Computed values

Formula	Symmetry	System	Theory	Remark	Result	experiment
A15 Mo3Ga	-	+0.75% (001) biaxial strain	MACE-MPA-0 (machine-learned potential)	-	volume 15.5 Å³ per atom	unstrained Mo3Ga (Pm-3n): volume 15.06 Å³/atom (30 K, diffraction)
cubic NaAgO	F-43m, cubic	-	GGA-PBE	-	lattice constant a 5.698 Å; density 5.273 g/cm³; mean distance to the nearest neighbour 2.467 Å	-
orthorhombic TiSiO4	Cmmm, orthorhombic	-	revPBE	doubtful: it includes the strain energy of another functional's geometry	energy of formation -2.58 eV per atom	-
CdCl2-type NiCl2	-	-	rev-vdW-DF2	-	volume 19.5 Å³ per atom	volume 20.31 Å³/atom (diffraction)
monoclinic Nb2TiN3	P2/m, monoclinic	-	GGA-PBE	-	energy of formation -1.25 eV per atom	-
GeSi3	Cmcm	-	PET-OMat-S (machine-learned potential)	-	bulk modulus 80 GPa	-
KLiBi2O6	R3	-	PBEsol+D3(BJ)	doubtful	hole mass (harmonic mean over directions) 2.897 m_e	-
tetragonal ordered EuCd0.5Zn0.5	P4/mmm, tetragonal	at 1 GPa	RPBE	-	largest spin moment on one atom 6.970 μB	-